Benchmark for Eu2Ge (Pnma)

Volume. Measurements give 31.35 Å³/atom (diffraction). Calculations give 29.59 Å³/atom with r2SCAN and 29.86 Å³/atom with PBE.